Benchmark for K2AsTe2 (Pnma)

Volume. In the lab it is 37.60 Å³/atom (diffraction). Calculations give 36.87 Å³/atom with r2SCAN+rVV10.